Simulation summary

In7P4As2Sb (#8)
functional: PBE+D3(BJ)
calculated band gap: 0.00 eV

magnesium zinc oxide MgZn5O6 (#157)
functional: PBE0@PBE
calculated band gap: 3.61 eV

Ta2O5 (tantalum(V) oxide) (#65), under biaxial strain of -0.8% in the (001) plane
functional: HSE06@PBE
calculated band gap: 4.00 eV
measured: Ta2O5 (phase not stated): band gap 4.0 eV (n-type)

rutile-type silicon(IV) oxide, at p = 2 GPa
functional: GW (G0W0@PBE)
calculated band gap: 7.99 eV
measured: SiO2 (P42/mnm) at ambient pressure: optical gap 8.75 eV (single crystal, 290 K, optical absorption threshold)

W3S5Te, 2D slab, both in-plane lattice constants changed by +1.5%
functional: hybrid DFT (HSE06)
calculated band gap: 2.13 eV

Pt3PdGeSi3 (Pm), +4.5% biaxial strain in the (100) plane
functional: DFT (r2SCAN)
calculated band gap: 0.00 eV

forsterite (dimagnesium silicate), at p = 3 GPa
functional: DFT (PBE)
calculated band gap: 4.93 eV
measured: Mg2SiO4 (forsterite, olivine, Pnma) at ambient pressure: band gap 8.8 eV (approximate)

ordered Cd0.5Zn0.5Br2 (#10)
functional: HSE06@PBE
calculated band gap: 3.91 eV